With PBEsol+D3, we obtain for zinc aluminum sulfide (P-42m) (cell parameters taken from ZnAl2Se4) a calculated energy gap of 2.01 eV. In experiments on unstrained ZnAl2S4 (Fd-3m), the band gap is 3.5 eV (single crystal, 300 K, optical absorption edge). With vdW-DF3-opt1, we obtain for Ti2S2SeTe (P3m1) a calculated energy gap of 0.00 eV. With PBEsol+D3, we obtain for Sr2MgO2ClBr (I4mm) a calculated energy gap of 4.12 eV. Calculations on intermetallic Zr2NbCo2 (Immm) with DFT-LDA yield a calculated energy gap of 0.00 eV. Calculations on intermetallic NbVRe2 (Fm-3m) with rev-vdW-DF2 yield a calculated energy gap of 0.00 eV. With HSE06+D3, we obtain for α-MgCl2 (R-3m) (+1.8% shear strain between [1-100] and [11-20]) a calculated energy gap of 7.05 eV. Experimentally, unstrained MgCl2 (R-3m) has a band gap of 7.5 eV (estimated from Cl K X-ray emission and absorption spectra). Calculations on the cadmium mercury zinc telluride CdHgZn2Te4 (P-42m) with HSE06 hybrid DFT yield a calculated energy gap of 1.27 eV. Calculations on In2Al3As3P2 (R3m) (at 4.5 GPa) with r2SCAN meta-GGA yield a calculated energy gap of 1.72 eV. Calculations on rutile NbO2 (P42/mnm) with HSE06 hybrid DFT yield a calculated energy gap of 0.00 eV. In experiments on NbO2 (I41/a), the band gap is 0.88 eV. Calculations on MgAcGeBr (R-3m) (at 1.5 GPa) with HSE06+D3(BJ) yield a calculated energy gap of 1.30 eV. With r2SCAN+D3(BJ), we obtain for BaCaSr4In2O2 (I4/mmm) (+2.25% shear strain between [001] and [100]) a calculated energy gap of 0.00 eV. With HSE06 hybrid DFT, we obtain for intermetallic TiNiIn5 (P4/mmm) a calculated energy gap of 0.00 eV. Calculations on MgCd3Te3S (Cm) with GGA-PBEsol yield a calculated energy gap of 1.00 eV. Calculations on InAlPSb (Cm) with optB86b-vdW yield a calculated energy gap of 0.53 eV. Calculations on CdZnGeO4 (Imma) with revM11 yield a calculated energy gap of 7.95 eV. With DD-PBE0+SOC, we obtain for KNaBa2Br6 (R3) a calculated energy gap of 7.22 eV. Calculations on the indium cadmium fluoride InCdF3 (Pm-3m) with HSE06 hybrid DFT yield a calculated energy gap of 4.15 eV. Calculations on the sodium lithium tin oxide Na3LiSn2O6 (P1) with HISS yield a calculated energy gap of 4.73 eV. Calculations on the lanthanum yttrium molybdenum nitride LaYMo2N6 (Pm) with HSE06 hybrid DFT yield a calculated energy gap of 2.27 eV. With HSE06 hybrid DFT, we obtain for the cesium strontium osmium oxide Cs2SrOsO6 (Fm-3m) (cell parameters taken from Rb2SrOsO6) a calculated energy gap of 2.31 eV. With rVV10, we obtain for vanadium(IV) selenide (R3m) (pressurized to 3 GPa) a calculated energy gap of 0.00 eV. Calculations on the potassium thorium copper sulfide K2ThCu2S4 (C2/m) ((100) biaxial strain, ε = +0.5%) with CAM-B3LYP+SOC yield a calculated energy gap of 4.85 eV. In the lab, unstrained K2ThCu2S4 (C2/m) shows an optical gap of 2.17 eV (at an unstated temperature, by optical spectroscopy). With DD-r2SCANH, we obtain for CaAg2GeS4 (I222) a calculated energy gap of 1.62 eV. With LC-ωPBE, we obtain for intermetallic Rb2Pt (Fm-3m) a calculated energy gap of 6.03 eV. With GGA-PBEsol, we obtain for Fe3Pt3Sb2As (P-6) a calculated energy gap of 0.00 eV. Calculations on alpha-strontium metasilicate ((001) biaxial strain, ε = +1.2%) with HSE06 hybrid DFT yield a calculated energy gap of 6.37 eV. With PBEsol+SOC, we obtain for intermetallic TiNiIn (P63/mmc) (cell parameters taken from TiPtIn) a calculated energy gap of 0.00 eV. Calculations on the titanium tantalum cobalt silicide TiTaCo2Si2 (Amm2) with r2SCAN+SOC yield a calculated energy gap of 0.00 eV. Calculations on cesium hexafluoroaurate(V) (R-3m) ((0001) biaxial strain, ε = -1%) with HSE06 hybrid DFT yield a calculated energy gap of 4.74 eV. With HSE06 hybrid DFT, we obtain for AgIO3 (R3m) a calculated energy gap of 3.11 eV. Measurements on AgIO3 (Pca21) find a band gap of 3.4 eV (approximate value). Calculations on ordered SrS0.5Te0.5 (P4/mmm) (cell parameters taken from Ba2STe) with HSE06 hybrid DFT yield a calculated energy gap of 3.07 eV. With EV93, we obtain for the sodium lanthanum niobium oxide NaLa2NbO6 (R3) a calculated energy gap of 3.84 eV.